Computed values

Compound, Space group, lab value, Theory, Remark, Highest zone-center phonon [cm-1]
AlSb, -, highest zone-centre phonon = 319 cm⁻¹ (infrared reststrahlen reflectivity), LDA, without LO-TO splitting, 321
PdCoB, Ima2, -, MACE-MPA-0 (machine-learned potential), without LO-TO splitting, 417